DFT results

r2SCAN+U run on KCrSn2O6 (space group Pm) finished: ΔH_f = -1.98 eV/atom
r2SCAN run on SrMoN2 (space group P4/nmm) finished: mass per unit volume = 5.82 g/cm3, cohesive energy = 4.96 eV/atom, total DOS at the Fermi energy = 0.39 per eV per atom
DD-RSH-CAM run on orthorhombic BeSiN2 (space group Pna21) finished: calculated E_gap = 7.51 eV
r2SCAN+U run on Li2CrCl4 (space group Cmmm) finished: largest site-resolved magnetic moment = 3.47 Bohr magnetons, magnetisation μ_0M = 0.00 T, energy advantage of parallel spin alignment over the best alternative arrangement = -10 meV per magnetic atom
r2SCAN run on Th2RuHgPb2 (space group P6_3mc) finished: mass per unit volume = 11.76 g/cm3, signed distance to the hull of all other phases (positive above) = 40 meV atom⁻¹, cohesive energy = 4.41 eV/atom, total DOS at the Fermi energy = 0.29 per eV per atom
HSE06 run on TlAuS (space group Pnma) finished: calculated direct gap E_g^dir = 0.78 eV, calculated band gap in the presence of spin-orbit coupling = 0.66 eV
r2SCAN run on V2Re3Ru2Al3 (space group P4/mmm) finished: atomic volume = 13.7 A^3/atom
r2SCAN+U run on Ni9O8F2 (space group R-3m) finished: mass per unit volume = 6.33 g/cm3
LDA against the same mixture run on PaB12 (space group Fm-3m), compare: mixture finished: LDA energy relative to the mixture of competing phases = -59 meV atom⁻¹
r2SCAN run on scheelite-type HfSiO4 (space group I4_1/a) finished: calculated E_gap = 5.43 eV; vs experiment: HfSiO4 (amorphous): band gap = 6.0 eV
r2SCAN+U run on Sr2MnIrO6 (space group I4/m) finished: atomic volume = 12.2 A^3/atom
r2SCAN run on A15 Zr3Au (space group Pm-3n) finished: atomic volume = 20.9 A^3/atom; vs experiment: volume = 20.64 Å³/atom (diffraction)
PBE run on La5Zn14 (space group Cmmm) finished: mass per unit volume = 6.44 g/cm3, signed distance to the hull of all other phases (positive above) = 23 meV atom⁻¹, cohesive energy = 2.26 eV/atom, total DOS at the Fermi energy = 1.05 per eV per atom
PBE run on PbCuF7 (space group Imma) finished: atomic volume = 17.3 A^3/atom
r2SCAN run on KTmPt4 (space group F-43m) finished: mass per unit volume = 14.64 g/cm3, total DOS at the Fermi energy = 0.813 per eV per atom
HSE06 run on PdCl3 (space group C2/m) finished: calculated direct gap E_g^dir = 0.30 eV
the RPA on formation and cohesion (on PBEsol's orbitals) run on Nb2Si (space group I4/mcm) finished: RPA-calculated E_form = -0.59 eV/atom
r2SCAN run on Ta2BeB6 (space group P6/mmm), NM calculation finished: mass per unit volume = 9.32 g/cm3, cohesive energy = 6.74 eV/atom, total DOS at the Fermi energy = 0.15 per eV per atom
an optimally tuned hybrid (PBE-based) run on anti-Ruddlesden–Popper Ba4As2O finished: tuned short-range exact-exchange mixing parameter = 26.9 %, mean-square spread of the Wannier orbital chosen for optimal tuning = 4.26 Å²
r2SCAN run on CeIrSi (space group Pnma) finished: magnetization M = 0.00 μB per atom
HSE06 run on NaCu3Te2 (space group R-3m) finished: calculated E_gap = 1.03 eV
PBE run on Na5Hf2F13 (space group C2/m) finished: mass per unit volume = 4.28 g/cm3, signed distance to the hull of all other phases (positive above) = -11 meV atom⁻¹, cohesive energy = 4.99 eV/atom
r2SCAN+rVV10 run on Bi2O3 (space group P4_2/mnm) finished: magnetization M = 0.00 μB per atom
PBE run on W3B (space group Pnma) finished: atomic volume = 13.5 A^3/atom